First-principles data

With r2SCAN, we obtain for hexagonal La5ZnPb3 (P6_3/mcm, No. 193) a DOS within ~0.4 eV of EF of 1.021 states/eV per atom.

Calculations on tetragonal B4P3As (I-42m, No. 121) (-3% [001] uniaxial strain) with HSE06 yield a calculated lowest direct bandgap of 1.546 eV.

Calculations on CClN (Pmmn) (at 1.5 GPa) with optB88-vdW (remark: without LO-TO splitting) yield a highest phonon wavenumber at q = 0 (without LO–TO splitting) of 2234 cm-1. Measurements on CClN (Pmmn) at ambient pressure find a highest zone-centre phonon of 2210 cm⁻¹ (polycrystal, 78 K, Raman).

With HSE06, we obtain for monoclinic NaLiMgZrSe4 (P2/m, No. 10) (-0.5% [100] uniaxial strain) a cell length a of 6.679 Å, a b-axis length of 3.899 Å, a unit-cell edge length c of 7.061 Å, a calculated density of 4.399 g/cc, a mean distance to the closest neighbouring atom of 2.736 Å and a shortest Zr–neighbor distance in the first coordination shell of 2.674 Å.

With r2SCAN+rVV10, we obtain for rhombohedral Y2SSe2 (R3m, No. 160) a volume per atom of 27.4 Å^3/atom.

Calculations on trigonal MgMnF6 (P312, No. 149) with PBEsol yield a calculated density of 3.629 g/cc, a mean distance to the closest neighbouring atom of 1.838 Å, a cell length a of 4.769 Å, a unit-cell edge length c of 4.490 Å and a mean bond length between the Mg site and its 6 nearest neighbours of 2.006 Å. In the lab, MgMnF6 (LiSbF6 type, R-3) shows a density of 3.39 g/cm³ (X-ray density).

Calculations on orthorhombic FeGaAl (Pmmm, No. 47) with rMS-RPBEl (remark: doubtful: it includes the strain energy of another functional's geometry) yield a heat of formation of -0.19 eV/atom.

With r2SCAN, we obtain for Ag2CdGeSe3Te (Cm) (+1% uniaxial strain along [100]) a volume per atom of 27.8 Å^3/atom.

Calculations on monoclinic Mg3Sn3Se2Te4 (C2/m, No. 12) (+2% [001] uniaxial strain) with SOGGA11 yield an energy difference ΔE with respect to the unstrained lattice of 1.527 meV/atom and a tension-positive uniaxial stress of 0.961 GPa.

With r2SCAN, we obtain for alpha-germanium(II) selenide (Pnma, No. 62) (+1.5% [010] uniaxial strain, lateral dimensions fixed) a CBM effective mass of 0.26 m_e.

With LDA, we obtain for NbCo2Ir (Fm-3m) a DOS within ~0.2 eV of EF of 1.959 states/eV per atom, a mean magnitude of the group velocity on the Fermi surface of 1.764 10⁵ m/s, a spin polarization around the Fermi energy of -66.06 % and a highest spin magnetic moment among all atomic sites of 0.765 μ_B.

Calculations on cubic Pt7Cu (Fm-3m, No. 225) with r2SCAN yield a volume per atom of 14.9 Å^3/atom. Experiment gives Pt7Cu (Fm-3m) a volume of 14.77 Å³/atom (diffraction).

Calculations on rhombohedral HfZrMoSe6 (R3, No. 146) with HSE06+D3(BJ) yield a net spin moment of 0.23 Bohr magnetons per atom.

Calculations on HP1-silicon(IV) sulfide (-3.6% [001] uniaxial strain, lateral dimensions fixed) with GLLB-SC yield a calculated lowest direct bandgap of 5.418 eV.

Calculations on rhombohedral Zr2Ti2W3N7 (R3m, No. 160) with PET-OMat-S (machine-learned potential) yield a bulk modulus of 285 GPa.

Calculations on monoclinic Si3CS8 (C2, No. 5) with r2SCAN yield a hole effective mass (harmonic mean over directions) of 1.310 m_e, an arithmetic mean of the Voigt and Reuss shear moduli of 13.33 GPa, a VRH-averaged elastic modulus E of 34.42 GPa, a Poisson's ratio (Voigt–Reuss–Hill average) of 0.291 and a longitudinal sound velocity vl (polycrystalline) of 4.759 km/s.

With PET-OMat-S (machine-learned potential), we obtain for Si2CP4 (Aea2) a bulk modulus of 26 GPa.

Calculations on hexagonal Fe3Sn (P6_3/mmc, No. 194) (under biaxial strain of +0.5% in the (10-10) plane) with HSE06 yield a calculated band-gap energy of 0.00 eV.

With CHGNet 0.3.0 (machine-learned potential), we obtain for rhombohedral NiGaGe2O6 (R3, No. 146) a volume per atom of 10.5 Å^3/atom.

With PBEsol, we obtain for hexagonal Ba5Ga5Cd (P-6m2, No. 187) a DOS within ~0.4 eV of EF of 0.640 states/eV per atom.

With vdW-DF-cx, we obtain for rock-salt gallium monotelluride (+1.5% [001] uniaxial strain) a volume per atom of 25.9 Å^3/atom. When unstrained GaTe (C2/m) is measured, the volume is 29.94 Å³/atom (diffraction).

With HSE06+D3, we obtain for BiN2F5 (Immm) (on the lattice of SbN2F5) a calculated lowest direct bandgap of 4.819 eV.

Calculations on rhombohedral Cd2Zn2SSe3 (R3m, No. 160) with Stillinger-Weber (force field) yield a C44 of 28.93 GPa, a Poisson's ratio (Voigt–Reuss–Hill average) of 0.284, a longitudinal sound velocity vl (polycrystalline) of 4.503 km/s, a transverse sound velocity vt of the polycrystalline aggregate of 2.475 km/s and a Debye temperature derived from elastic moduli of 283.4 K.

Calculations on trigonal W2IrCo2Si4 (P3m1, No. 156) with optB86b-vdW (remark: doubtful: it includes the strain energy of another functional's geometry) yield a heat of formation of -0.21 eV/atom.

With PBEsol+U, we obtain for cubic strontium titanium trioxide (Pm-3m, No. 221) (under biaxial strain of -1.2% in the (111) plane) a calculated band-gap energy of 2.19 eV. Experimentally, unstrained SrTiO3 (Pm-3m) has a band gap of 3.2 eV (powder, photoelectrochemical photocurrent spectrum).

With MS2, we obtain for rhombohedral Ta2Mo5 (R-3m, No. 166) a heat of formation of -0.15 eV/atom.

With LDA, we obtain for orthorhombic SrAg3 (Pmmn, No. 59) a volume per atom of 22.0 Å^3/atom.

Calculations on cubic sodium tetrathioarsenate (I-43m, No. 217) with r2SCAN yield a calculated band-gap energy of 1.96 eV.

With HSE06, we obtain for monoclinic Ge2SeTe (Cm, No. 8) a calculated band-gap energy of 0.81 eV.

Calculations on trigonal Au7Ni2 (P-31m, No. 162) (-1.5% [1-100] uniaxial strain) with SevenNet-l3i5 (machine-learned potential) yield an energy difference ΔE with respect to the unstrained lattice of 0.986 meV/atom and a tension-positive uniaxial stress of -1.347 GPa.

Calculations on tetragonal Li3UO4 (I4/mmm, No. 139) with HSE06 yield a highest spin magnetic moment among all atomic sites of 0.817 μ_B.

Calculations on orthorhombic C3H20N4S10 (Fmm2, No. 42) (P = 0.5 GPa) with PBE0 yield a calculated lowest direct bandgap of 3.225 eV.